DFT results

According to r2SCAN meta-GGA, spinel Sc2CdSe4 has a volume of 25.6 Å³/atom.
At the HSE06 hybrid DFT level, InAlBSb3 [#156] shows a volume of 27.2 Å³/atom.
At the HSE06 hybrid DFT level, Cu2CdPbS4 [#121] shows a volume of 22.2 Å³/atom.
According to PET-MAD-S 1.6 (machine-learned potential), GaAl4P2As3 [I-4m2] has a volume of 21.9 Å³/atom.
At the SevenNet-l3i5 (machine-learned potential) level, HgTl2PbCl4 [#12] (-3% biaxial strain parallel to (100)) shows a volume of 33.6 Å³/atom.
According to r2SCAN meta-GGA, ZnPtAs [#216] has a volume of 17.6 Å³/atom.
At the PBEsol+D3(BJ) level, KLiSe [P4/nmm] (at 1.5 GPa) shows a volume of 21.3 Å³/atom. In experiments on KLiSe (P4/nmm) at ambient pressure, the volume is 24.62 Å³/atom (diffraction).
According to HSE06 hybrid DFT, Rh3Ga [#194] has a volume of 13.6 Å³/atom.
At the PET-OMAD-S (machine-learned potential) level, YScO4 [Cm] (at 9 GPa) shows a volume of 11.0 Å³/atom.
At the MACE-MPA-0 (machine-learned potential) level, Mg4IrNiIn2 [#187] shows a volume of 19.4 Å³/atom.
According to HSE06 hybrid DFT, WRu3Al2 [#123] (+2% biaxial strain parallel to (100)) has a volume of 14.0 Å³/atom.
At the HSE06 hybrid DFT level, ordered AgGaS1.5Te0.5 [#5] (+1.5% biaxial strain parallel to (010)) shows a volume of 24.1 Å³/atom.
According to GFN1-xTB (tight binding), InAl3PAs3 [Pmm2] (-2% uniaxial strain along [010]) has a volume of 22.7 Å³/atom.
According to DFT (PBEsol), B-type Sc2O3 (uniaxial strain ε = -1.5% along [001]) has a volume of 10.8 Å³/atom. As measured, unstrained Sc2O3 (Ia-3) has a volume of 11.92 Å³/atom (diffraction).
According to HSE06 hybrid DFT, YAu5 [P6/mmm] has a volume of 20.4 Å³/atom.
According to HSE06 hybrid DFT, Nb2W3Mo4 [#164] (-1% biaxial strain parallel to (0001)) has a volume of 15.8 Å³/atom.